Computed values

tetragonal Na2MnF4 [I4/mmm, tetragonal]
functional: LDA
highest spin moment of any atom: 4.727 μB

tetragonal EuCdZn10 [I41/amd, tetragonal]
functional: PBE+U
highest spin moment of any atom: 6.730 μB

orthorhombic NaCoZrF7 [Cmcm, orthorhombic]
functional: PBE+U
highest spin moment of any atom: 2.800 μB

Ag5HgVO6 [P-31c]
functional: PBE+U
highest spin moment of any atom: 0.000 μB

orthorhombic Y6FeNi [Pmc21, orthorhombic]
functional: PBE
highest spin moment of any atom: 0.200 μB

trigonal WVSeTe3 [P3m1, trigonal]
functional: rev-vdW-DF2
highest spin moment of any atom: 0.823 μB

hexagonal Cs2KCo2F9 [P63/mmc, hexagonal]
functional: r²SCAN
highest spin moment of any atom: 3.190 μB

rhombohedral BiFeO3 [R3c, rhombohedral], +0.75% biaxial strain parallel to (0001)
functional: r²SCAN
highest spin moment of any atom: 3.959 μB
strain energy: 1.211 meV/atom
average in-plane normal stress (+ tensile, − compressive): 2.314 GPa
observed: unstrained BiFeO3 (rhombohedrally distorted perovskite, R3c): ordered moment 4.11 μB (single crystal, for Fe)

NiWO4 [P2/c], -1.5% biaxial strain in the (001) plane
functional: PBE
highest spin moment of any atom: 1.541 μB
strain energy: 4.559 meV/atom
average in-plane normal stress (+ tensile, − compressive): -4.229 GPa
observed: unstrained NiWO4 (P2/c): ordered moment 2.25 μB (single crystal, for Ni, single-crystal neutron diffraction)

monoclinic Tl2NiAsO4 [P21, monoclinic]
functional: r²SCAN
highest spin moment of any atom: 1.020 μB

tetragonal Li2FeTe2 [P-4m2, tetragonal], spin-polarized, FM
functional: HSE06
highest spin moment of any atom: 3.592 μB

cubic CsTl2FeF6 [Fm-3m, cubic]
functional: PBE+U
highest spin moment of any atom: 4.420 μB

monoclinic Mn11NiO16 [P2, monoclinic]
functional: r²SCAN
highest spin moment of any atom: 4.430 μB

tetragonal CaVS3 [P4mm, tetragonal], magnetic moments reversed on every other (100) plane
functional: LDA
highest spin moment of any atom: 0.000 μB

orthorhombic LiLa4VO8 [Cmmm, orthorhombic]
functional: r²SCAN
highest spin moment of any atom: 1.720 μB

monoclinic HfTi2VO8 [Pm, monoclinic], uniaxial [100] strain of +2.4%, laterally clamped
functional: r2SCAN+D3(BJ)-ATM
highest spin moment of any atom: 0.787 μB

rhombohedral Co3PO7 [R3m, rhombohedral]
functional: PBE+U
highest spin moment of any atom: 2.990 μB

tetragonal Mn3PtN [P-4m2, tetragonal]
functional: HSE06
highest spin moment of any atom: 3.814 μB

monoclinic Cu2ZnV3O8 [C2/m, monoclinic]
functional: PBE+U
highest spin moment of any atom: 1.350 μB

orthorhombic AgNiMnO4 [Imma, orthorhombic]
functional: PBE+U
highest spin moment of any atom: 3.270 μB

KRuO4 [I41/a]
functional: PBEsol
highest spin moment of any atom: 0.358 μB
observed: ordered moment 0.57 μB (for Ru, estimated from a single weak magnetic reflection, at 3.5 K, by neutron diffraction, on a powder)

tetragonal BiFeO2S [P4mm, tetragonal]
functional: PBE
remark: not the ground state
highest spin moment of any atom: 3.606 μB

monoclinic K3V8O17 [Cm, monoclinic]
functional: r²SCAN
highest spin moment of any atom: 1.700 μB

CsMnO2 [Cmce]
functional: PBE+U
highest spin moment of any atom: 3.980 μB

tetragonal YNi2F8 [I-42m, tetragonal]
functional: r²SCAN
highest spin moment of any atom: 2.010 μB

monoclinic SrCuVF7 [C2, monoclinic]
functional: PBE+U
highest spin moment of any atom: 1.860 μB

rhombohedral NiO [R-3m, rhombohedral]
functional: r2SCANh
highest spin moment of any atom: 1.625 μB
observed: ordered moment 2 μB (rhombohedral, for Ni, neutron diffraction)

rhombohedral Li3FeF6 [R-3, rhombohedral]
functional: PBE+U
highest spin moment of any atom: 4.420 μB

BiMn2SbO6 [R3]
functional: PBEsol
highest spin moment of any atom: 3.665 μB

tetragonal K2MnHgF6 [I4/mmm, tetragonal]
functional: PBE+U
highest spin moment of any atom: 4.620 μB

CuAu-I-type MnPd, +5.4% [100]/[001] shear strain
functional: PBEsol
highest spin moment of any atom: 3.792 μB
observed: unstrained MnPd (CuAuI type, P4/mmm): ordered moment 4.4 μB (for Mn, 298 K, neutron diffraction)

EuAl2Sb4 [Pnma]
functional: PBE+U
highest spin moment of any atom: 6.750 μB